GaAlPAs (R3m), on the lattice of InAlPAs by LDA -> computed direct band gap 0.647 eV
VZrTi₂Ge₂ (P4̄m2), -0.5% (001) biaxial strain by PBEsol+DMFT -> largest lasting magnetic moment of any d shell in the paramagnetic regime 0.475 μ_B, max. d-shell μ_inst 1.956 μ_B, mass enhancement m*/m 1.296
Mg₄Te₃O (P4̄3m) by PBEsol -> lowest optical-branch frequency at the BZ center (negative for an imaginary mode) 46.97 cm⁻¹
GaAlSSe2 (Cc) by r2SCAN -> mean electronic dielectric constant ε∞ 5.655, isotropically averaged refractive index n(λ → ∞) 2.378
InLaSe₂ (R3m) by RPA@r²SCAN -> ΔHf -1.45 eV/atom
gray elemental selenium by HSE06+D3(BJ) -> computed band gap Eg 1.52 eV [experimental value: band gap = 1.84 eV (gray, helical chains)]
FeRuO₃ (Amm2) by optB88-vdW (remark: not the ground state) -> average DOS within approximately ±0.2 eV of the Fermi level 0.747 states/eV per atom, spin polarisation in the vicinity of the Fermi level 4.54 %, largest atomic spin magnetic moment 3.039 μ_B
Mo₃Ta (P4/mmm) by r2SCAN -> volume per atom 16.2 Å^3/atom
titanium disulphide (TiS₂) (R3̄m), in the HfS₂ lattice by rVV10 -> computed band gap Eg 0.26 eV [experimental value: unstrained TiS2 (1T, P-3m1): band gap = 0.17 eV]
Zn₂Cd₃Se₄Te (Cm), external pressure of 6 GPa by HSE06 -> computed band gap Eg 1.79 eV
Sc₄Ca₃O₉ (R3̄) by PBEsol -> volume per atom 12.8 Å^3/atom
HgZnCuBS₄ (I4̄) by HSE06 -> ΔHf -0.52 eV/atom
WMoVCrC2 (P4mm), on the lattice of NbMoVCrC2 by MACE-MPA-0 (machine-learned potential) (remark: without LO-TO splitting) -> highest optical phonon frequency at Γ 635 cm⁻¹
SrBrI (C2/m) by HSE06 -> computed direct band gap 5.079 eV [experimental value: SrBrI (Pnma): optical gap = 5.7 eV (78 K)]
Ta₂YGe₂ (I4/mmm) by r2SCAN -> ΔHf -0.60 eV/atom
Al₂Co₃Nb (P4/mmm) by HSEsol (remark: without LO-TO splitting) -> highest optical phonon frequency at Γ 407 cm⁻¹
K3MgCuBiO6 (C2) by HSE06 -> ΔHf -1.36 eV/atom
Au₂BaBAs (I4mm), in the BaIr₂BAs lattice by r2SCAN -> ρλ figure of merit for c-axis transport 21.65 10⁻¹⁶ Ω m²
MgLiRbSe₂ (I4̄m2) by r2SCAN -> electron band mass 0.25 m_e
LiTaO2 (P63/mmc) by TASK -> electron band mass 1.44 m_e
K₆OTe₂ (Fm3̄m) by r2SCAN -> volume per atom 33.8 Å^3/atom
Al₄RhCu₃ (Im3̄m) by HISS -> average DOS within approximately ±0.4 eV of the Fermi level 0.171 states/eV per atom, frequency of the highest optical mode at Γ in the computed cell 334.0 cm⁻¹
MnLaSbO₆ (P312), -3% (101̄0) biaxial strain by HSE06 -> lowest optical-branch frequency at the BZ center (negative for an imaginary mode) 116.3 cm⁻¹
WMoGa (I4mm), on the lattice of TaMoGa by vdW-DF3-opt2 -> average DOS within approximately ±0.2 eV of the Fermi level 0.863 states/eV per atom, average band velocity magnitude at EF 3.456 10⁵ m/s
BiSb₃S₂Te₄ (R3m) by r²SCAN+D3(BJ)-ATM -> volume per atom 30.2 Å^3/atom
beta-dialuminium titanium pentaoxide by PBEsol -> mean electronic dielectric constant ε∞ 4.162, isotropically averaged refractive index n(λ → ∞) 2.040 [experimental value: refractive index = 2.025 (at 589 nm, least principal value)]
rhombohedral lanthanum aluminium oxide (R3̄c), -1.5% (0001) biaxial strain by r2SCAN -> ε⊥ (normal to the (0001) plane) 0.684 %
Sc3ZnGa2 (P4/mmm) by PBEsol -> ΔHf -0.57 eV/atom
SnInSr (P6₃mc) by r²SCAN+rVV10+SOC -> computed band gap Eg 0.00 eV
CuNiHf₄ (P4/mmm) by HSE06 -> computed band gap Eg 0.00 eV
Sr₂SbBr (I4₁/amd) by GLLB-SC (remark: doubtful) -> electron band mass 0.44 m_e
stannic selenide (SnSe₂) (Fd3̄m) by rVV10 -> ΔHf -0.29 eV/atom [experimental value: SnSe2 (P-3m1): formation enthalpy = -124.7 kJ/mol (298 K)]